GaAl2P2As (11-20) surface [P3m1], film 7.9 angstroms in thickness by PBE+D3(BJ) -> electron affinity 4.29 eV
Ga3In3PAs5 [R3], neutral As-on-Ga antisite, 24-atom host supercell, chemical potentials taken from the elemental phases by r2SCAN (remark: doubtful: it includes the strain energy of another functional's geometry) -> defect formation energy 2.10 eV
tetragonal zinc(II) fluoride by SevenNet-0 (machine-learned potential) -> energy of formation -2.28 eV per atom [measured: formation enthalpy -764 kJ/mol (298 K, thermochemical tables)]
Al2CTe, (11-20)-cut slab, ≈7-Å-thick layer with the outermost Te substituted by Se, indices in the ordered crystal's lattice basis by LDA -> ionization potential 5.00 eV